Computed values

crystal	symmetry	measured	theory	remark	calculated band gap [eV]
rhombohedral Li3VO4·6H2O	R3	-	HSE	-	5.78
cubic VNa6Br6Cl2	Fm-3m	-	r2SCAN+U+rVV10	-	3.23
tetragonal ordered Na0.5Li0.5Br	I-42d	-	r2SCAN+rVV10	-	4.98
YMg10Ag2	Fmmm	-	r²SCAN	-	0.00
monoclinic Hg3RbF7	C2/m	-	HSE	-	2.96
orthorhombic Al2GeO5	Cmcm	-	r²SCAN	-	4.88
tetragonal ZnNi14Nb	P4/mmm	-	r²SCAN	-	0.00
triclinic Lu2Ge2O7	P-1	-	HSE	-	5.46
Cs2NaSmCl6	Fm-3m	Cs2NaSmCl6 (Fm-3m): optical gap 4.71 eV (nanostructure, UV-vis absorption)	HSE	4f levels left out	6.40
hexagonal Au3Ca	P63/mmc	-	r²SCAN	-	0.00
C10H10F6N2PPd	P-1	-	HSE	-	2.54
monoclinic PuPbO5	C2/c	-	HSE	-	1.89